C6H26N4O10S2 (P-1): calculated and measured properties

Volume: experiment: 8.36 Å³/atom (150 K, diffraction) | calculated: r2SCAN+rVV10 8.02 Å³/atom